First-principles data

HSE06@PBE gives the (101̄1) surface of Rb₂O (space group R3̄m, #166) (t_film = 14.6 Å) (remark: doubtful: the step to a band edge, which was taken from another method's bands, may not hold here) a computed direct band gap of 1.607 eV.
DFT (LDA) gives the (100) surface of HfO₂ (space group Pca2₁, #29) (t_film = 10.5 Å) (remark: doubtful: the cells may differ in a second way, such as a distortion that only some of them made, so their differences needn't come from the stated change) a computed direct band gap of 3.916 eV. Experiment gives bulk HfO2 (phase not stated) a smallest direct gap of 5.9 eV.
HSE06@PBE predicts that the (112̄0) surface of CuPt-ordered Ga₂PAs (t_film = 7.8 Å) has a computed direct band gap of 2.338 eV. In the lab, GaP0.5As0.5 (alloy, F-43m) shows a smallest direct gap of 2.04 eV (polycrystal, 1e+17 carriers per cm³, 300 K, electroreflectance).
hybrid DFT (HSE06) predicts that the (112̄0) surface of GaInPAs (space group R3m, #160) (t_film = 4.0 Å) has a computed direct band gap of 2.643 eV.
DFT (LDA) predicts that the (110) surface of thorite (ThSiO₄) (t_film = 5.0 Å) has a computed direct band gap of 3.732 eV.
r2SCAN+D3(BJ) gives 3R-GaSe a computed direct band gap of 1.265 eV. In the lab, it shows a band gap of 2.1 eV (Photoluminescence).
HSEsol predicts that the (100) surface of HfTiO4 (space group I-4m2) (3.9 Å film) has a computed direct band gap of 5.659 eV.
DFT-PBE predicts that the (100) surface of HfGeO4 (space group Cmmm) (13.1 Å film) has a computed direct band gap of 1.311 eV.